First-principles data

compound	theory	V/N [Å^3/atom]	experimental value
bcc metallic lead	MEAM (force field)	28	Pb (Fm-3m): volume 30.33 Å³/atom (diffraction)